Simulation summary

crystal & symmetry & system & functional & result & lab value \\
\hline
marcasite-type RuP2 & Pnnm & +1% uniaxial strain along [100] & DFT (PBEsol) & lowest Γ-point phonon frequency excluding acoustic modes (imaginary reported as negative) 188.9 cm-1 & - \\
graphite (C) & P63/mmc, #194 & biaxially strained by -1% in the (0001) plane & optB88-vdW & lowest Γ-point phonon frequency excluding acoustic modes (imaginary reported as negative) 46.12 cm-1 & - \\
full-Heusler NbFe2Al & Fm-3m, #225 & biaxially strained by +1.5% in the (001) plane & DFT (PBE) & lowest Γ-point phonon frequency excluding acoustic modes (imaginary reported as negative) 215.9 cm-1 & - \\
rutile-type ZrO2 & P42/mnm & +2.4% biaxial strain in the (001) plane & DFT (PBE) & lowest Γ-point phonon frequency excluding acoustic modes (imaginary reported as negative) 114.1 cm-1 & - \\
La3Zn & Pm-3m, #221 & - & DFT (PBEsol) & lowest Γ-point phonon frequency excluding acoustic modes (imaginary reported as negative) -52.88 cm-1 & - \\
B2NAs & R3m & - & GFN1-xTB (tight binding) & lowest Γ-point phonon frequency excluding acoustic modes (imaginary reported as negative) 225.2 cm-1 & - \\
WMoSe4 & P-6m2, #187 & biaxially strained by +3% in the (0001) plane & PET-OMat-S+D3(BJ) (machine-learned potential) & lowest Γ-point phonon frequency excluding acoustic modes (imaginary reported as negative) 23.25 cm-1 & - \\
Ruddlesden-Popper Sr2TiO4 & I4/mmm & - & DFT (PBEsol) & lowest Γ-point phonon frequency excluding acoustic modes (imaginary reported as negative) 114.1 cm-1; ε_∞ (isotropic average) 5.052 & electronic permittivity = 4.5 (powder, infrared reflectivity fit) \\
InGa2AlS6 & R3, #146 & - & MACE-MPA-0 (machine-learned potential) & lowest Γ-point phonon frequency excluding acoustic modes (imaginary reported as negative) 64.27 cm-1 & - \\
ZrNi2 & Fd-3m & - & PET-MAD-S 1.6 (machine-learned potential) & lowest Γ-point phonon frequency excluding acoustic modes (imaginary reported as negative) 100.5 cm-1 & - \\
SrPbF4 & P4/nmm, #129 & - & PET-MAD-S 1.6+D3(BJ) (machine-learned potential) & lowest Γ-point phonon frequency excluding acoustic modes (imaginary reported as negative) -36.37 cm-1 & - \\
Fe2CoPt & Pmmm, #47 & - & PET-OMat-S (machine-learned potential) & lowest Γ-point phonon frequency excluding acoustic modes (imaginary reported as negative) 120.1 cm-1 & - \\